tetragonal Ti4CN2 (space group #119); PET-MAD-S 1.6 (machine-learned potential); energy of formation: -1.55 eV per atom
hexagonal Ti2Al (space group #194); LAK; density of states within about 0.2 eV of the Fermi level: 0.977 states/eV per atom
Zr2Ti2GeSi (space group P4mm); MACE-MPA-0 (machine-learned potential); energy of formation: -0.79 eV per atom
IrPdCuAl (space group F-43m), +0.5% uniaxial strain along [110]; MACE-MPA-0 (machine-learned potential); energy relative to the unstrained cell: 0.184 meV/atom; uniaxial stress, positive in tension: 0.867 GPa
orthorhombic CuSbSe (space group #31); r2SCAN-L; density of states within about 0.2 eV of the Fermi level: 0.350 states/eV per atom
tetragonal LaLu2Cu (space group #99); DFT-PBEsol; density of states within about 0.4 eV of the Fermi level: 1.261 states/eV per atom
rhombohedral Sr2AsCl (space group #166); DFT (r2SCAN); mean electron mass: 0.46 electron masses
rhombohedral Y2In2GaN5 (space group #166), -0.75% biaxial strain in the (10-10) plane; hybrid DFT (HSE06) (remark: without LO-TO splitting); top optical phonon: 621 cm⁻¹
orthorhombic Ru2ZnAl3 (space group #65), on the lattice of Ru2AuAl3; DFT (r2SCAN); density of states within about 0.2 eV of the Fermi level: 0.351 states/eV per atom; Drude plasma energy (mean over directions): 4.529 eV; resistivity times mean free path, ρλ (mean over directions): 14.46 10⁻¹⁶ Ω m²
orthorhombic ordered Ta0.5Nb0.5Pd2 (space group #47); DFT (LDA); density of states within about 0.2 eV of the Fermi level: 0.632 states/eV per atom
tetragonal Zr2TiGa (space group #123), on the lattice of Zr2TiSn; WC; theoretical band gap: 0.00 eV
Cd4ZnS4Se (space group R3m); PBEsol+U; hole mass (harmonic mean over directions): 0.274 m_e
orthorhombic VIr5 (space group #65); MACE-MPA-0 (machine-learned potential) (remark: without LO-TO splitting); top optical phonon: 208 cm⁻¹
rhombohedral Ga2NP (space group #160); HISS; theoretical band gap: 0.00 eV
A15 Ta3Au, +1% biaxial strain in the (001) plane; MACE-MPA-0 (machine-learned potential); lowest optical phonon at the zone centre (negative if imaginary): 53.04 cm⁻¹
Cu3Ti-type Cu3Sn; DFT (r2SCAN); lattice constant a: 4.280 Å; lattice constant b: 5.477 Å; lattice constant c: 4.788 Å; density: 9.153 g/cm³; mean distance to the nearest neighbour: 2.609 Å; shortest distance from Cu to its first shell of neighbours: 2.578 Å [observed: a = 4.32, b = 5.49, c = 4.74 Å (diffraction, on the paper's own axes), density 8.9 g/cm³ (orthorhombic Cu3Ti type)]
L12 TiPd3 (space group Pm-3m), -1.5% uniaxial strain along [111]; hybrid DFT (HSE06) (remark: without LO-TO splitting); top optical phonon: 227 cm⁻¹
tetragonal Ti2Co3NiAl6 (space group #107), at 3 GPa; DFT-PBEsol; lowest optical phonon at the zone centre (negative if imaginary): 156.5 cm⁻¹
rhombohedral Ga2O3 (space group #148), at 6 GPa; DFT (r2SCAN); lattice constant a: 4.987 Å; lattice constant c: 13.64 Å; density: 6.359 g/cm³; mean distance to the nearest neighbour: 1.892 Å; shortest distance from Ga to its first shell of neighbours: 1.873 Å; longest distance from Ga to its first shell of neighbours: 1.972 Å [observed: Ga2O3 (α, R-3c) at ambient pressure: density 6480 kg/m³]
YScCu2Ge2 (space group P3m1); DFT-PBEsol; energy of formation: -0.73 eV per atom
trigonal AlAsSiS (space group #156); r2SCAN+D3(BJ); volume: 22.4 Å³ per atom
Ag2Cu3Ge (space group R-3m); WC; density of states within about 0.2 eV of the Fermi level: 0.320 states/eV per atom
cubic NaSrSb (space group #216); SCAN; volume: 36.8 Å³ per atom
tetragonal Ga4GeBi2Se (space group #121); SevenNet-0 (machine-learned potential); volume: 29.0 Å³ per atom